Simulation summary

orthorhombic GdRuB4 in Cmmm, No. 65
functional: DFT-r2SCAN
bulk elastic modulus: 226 GPa

hexagonal LaPdBi in P63/mmc, No. 194
functional: r²SCAN+rVV10
bulk elastic modulus: 80 GPa

hexagonal LaIr5 in P6/mmm, No. 191
functional: DFT-r2SCAN
bulk elastic modulus: 240 GPa

KBaAl2Si2 in P-3m1
functional: DFT-r2SCAN
bulk elastic modulus: 41 GPa

cubic Lu2Rh6B in Fm-3m, No. 225
functional: DFT-r2SCAN
bulk elastic modulus: 203 GPa

cubic LiEuCdGe in F-43m, No. 216
functional: DFT-r2SCAN
bulk elastic modulus: 39 GPa

trigonal CuBe3 in P3m1, No. 156
functional: DFT-PBE
bulk elastic modulus: 132 GPa

hexagonal SrBeSi in P63/mmc, No. 194
functional: DFT-r2SCAN
bulk elastic modulus: 59 GPa

NbCuSi2 in P4/nmm
functional: DFT-r2SCAN
bulk elastic modulus: 174 GPa

tetragonal ordered Mg0.5Zn0.5MnIr2 in P4/mmm, No. 123
functional: DFT-r2SCAN
bulk elastic modulus: 210 GPa

FeWN2 in P63/mmc
functional: DFT-r2SCAN
bulk elastic modulus: 296 GPa

monoclinic Tl2AgCuTe2 in P21/m, No. 11
functional: r²SCAN+rVV10
bulk elastic modulus: 47 GPa

K2Na3AuO4 in C2/m
functional: r²SCAN+rVV10
bulk elastic modulus: 51 GPa

RbAg3S2 in C2/m
functional: r²SCAN+rVV10
bulk elastic modulus: 41 GPa

VOsSb in F-43m
functional: r²SCAN+rVV10
bulk elastic modulus: 197 GPa

TmAlO3 perovskite
functional: DFT-PBE
bulk elastic modulus: 198 GPa

tetragonal Cs2CuF6 in I4/mmm, No. 139
functional: r²SCAN+rVV10
bulk elastic modulus: 22 GPa

PbIr2Se4 in C2/m
functional: r²SCAN+rVV10
bulk elastic modulus: 72 GPa

triclinic DyB2O4Cl in P-1, No. 2
functional: r²SCAN+rVV10
bulk elastic modulus: 79 GPa

trigonal LiCo(CO3)2 in P-31c, No. 163
functional: DFT-r2SCAN
bulk elastic modulus: 92 GPa

monoclinic YZrTaO6 in Pc, No. 7, nonmagnetic calculation
functional: DFT-r2SCAN
bulk elastic modulus: 174 GPa

tetragonal Li2Ni5Ga in I4/mmm, No. 139
functional: DFT-PBE
bulk elastic modulus: 126 GPa

HfTi2N3Cl3 in Aea2, no spin
functional: r²SCAN+rVV10
bulk elastic modulus: 44 GPa

hexagonal TiBe2H2 in P6/mmm, No. 191
functional: DFT-PBE
bulk elastic modulus: 134 GPa

orthorhombic Zn2VO4 in Imma, No. 74
functional: DFT-PBE
bulk elastic modulus: 158 GPa

tetragonal LuBi2O4I in P4/mmm, No. 123
functional: DFT-PBE
bulk elastic modulus: 66 GPa

tetragonal EuNiSi in I41md, No. 109
functional: DFT-r2SCAN
bulk elastic modulus: 84 GPa

Li5ReO6 in C2/m
functional: DFT-r2SCAN
bulk elastic modulus: 94 GPa

rock-salt LaTe in Fm-3m
functional: DFT-r2SCAN
bulk elastic modulus: 58 GPa
experiment: bulk modulus = 55 GPa

cubic RbCuCl2 in Pa-3, No. 205
functional: DFT-r2SCAN
bulk elastic modulus: 10 GPa

MnCo4Ga2Al in P4/mmm
functional: DFT-r2SCAN
bulk elastic modulus: 175 GPa

Ti5SnS4 in P-6m2
functional: DFT-PBE
bulk elastic modulus: 128 GPa